Simulation summary

crystal	space group	case	method	result	measured
LaLiSb$_2$	P2$_1$/m, #11	-	r²SCAN	ρ$_{calc}$ 5.99 g/cc; density of states at the Fermi level 0.123 per eV per atom	-
LiNiRhGe	F-43m	-	r²SCAN	E$_{form}$ -0.5 eV atom⁻¹	-
Heusler Cu2HfAl	Fm-3m	-	r²SCAN	spectral width of the hyperbolic region 0.00 eV; CIELAB chroma C*$_{ab}$ 15; CIELAB lightness 75; colour coordinate a* 2; b* component in CIE L*a*b* color space 15; lowest plasma energy ħω_p over all polarisations 5.82 eV	-
Cd$_4$NaP$_3$	R$\bar{3}$m, #166	-	HSE06	calculated VBM–CBM gap 0.6 eV	Cd4NaP3 (R-3m): band gap 1.0 eV (nanostructure, diffuse reflectance)
HgBaPF	P4/nmm, #129	-	r²SCAN	volume 22 Å^3/atom	-
GaI$_3$Cl$_6$	R$\bar{3}$, #148	-	HSE06	calculated VBM–CBM gap 2.7 eV	-
Ta$_3$Pb$_2$CsO$_{10}$	Amm2, #38	-	DD-r2SCANH with spin-orbit coupling	difference between the lowest direct and fundamental band gaps (E$_{dir}$ − E$_g$) in DD-r2SCANH 0.72 eV	-
AlCuLi$_2$	P4$_2$/mmc, #131	-	r2SCAN+rVV10	ρ$_{calc}$ 3.15 g/cc; cohesive energy of the solid 2.87 eV atom⁻¹; density of states at the Fermi level 0.289 per eV per atom	-
ZrGeF6	R3	-	r²SCAN	ρ$_{calc}$ 3.42 g/cc; cohesive energy of the solid 5.10 eV atom⁻¹	-
TaO$_3$CN	C2/m, #12	-	r2SCAN+rVV10	lowest optic-mode frequency ω$_{opt}$,min -95 1/cm; maximum phonon frequency ω$_{max}$ at Γ (with NAC) 2308 1/cm	-
Ag2Al	Pnma	-	a learned potential, at 300 K with vibrations, on a structure that the potential relaxed and DFT didn't	MLIP atomic volume at room temperature with phonon contributions 16.47 Å^3/atom	-
AgO	C2/m, #12	-	r²SCAN	total magnetic moment per atom 0.0 μ_B/atom	-
SrOHF	Pmn2$_1$, #31	-	r2SCAN, for one domain at 0 K	magnitude of the longitudinal piezoelectric coefficient d$_{33}$ along c 8.0 pC/N	-
Cd2SiO4	I-42m	carriers: electrons	full matrix elements in PBEsol, on HSE06's bands	μ$_e$ from full e–ph matrix elements 66 cm²/Vs	-
double perovskite OsMgBa$_2$O$_6$	-	-	r²SCAN	ρ$_{calc}$ 7.38 g/cc; formation energy ΔE$_{cp}$ relative to the most competing phases -48 meV/atom; cohesive energy of the solid 5.56 eV atom⁻¹; density of states at the Fermi level 0.47 per eV per atom	-
TiBa$_2$SiO$_6$	Cm, #8	-	r2SCAN+rVV10	volume 17 Å^3/atom	-
Bi$_2$PbCs$_2$Te$_5$	R$\bar{3}$m, #166	-	r2SCAN+rVV10	ρ$_{calc}$ 6.47 g/cc; formation energy ΔE$_{cp}$ relative to the most competing phases 1 meV/atom; cohesive energy of the solid 2.92 eV atom⁻¹	-
BeCsI$_3$	R3m, #160	-	r²SCAN	E$_{form}$ -1.1 eV atom⁻¹	-
VK$_3$O$_4$	I$\bar{4}$2m, #121	-	r²SCAN	volume 19 Å^3/atom	volume 17.82 Å³/atom (diffraction)
PbBr$_2$	Fm$\bar{3}$m, #225	-	HSE06	calculated VBM–CBM gap 3.6 eV	PbBr2 (Pnma): band gap 4.1 eV (8 K, two-photon excitation spectroscopy)
Nb$_2$Sb$_3$S$_5$	P$\bar{6}$m2, #187	-	vdW-DF-cx	total magnetic moment per atom 0.0 μ_B/atom	-
Os$_2$PrSi$_2$	I4/mmm, #139	-	PBEsol, fully quasi-harmonic	PBEsol orientation-averaged coefficient of linear thermal expansion α at room temperature in the full quasiharmonic approximation 6.8 10⁻⁶/K	-
ZnTeO$_3$	P2$_1$/c, #14	-	r²SCAN	total magnetic moment per atom 0.0 μ_B/atom	-
Bi$_3$SIBr$_2$	C2/m, #12	-	r2SCAN+rVV10	volume 34 Å^3/atom	-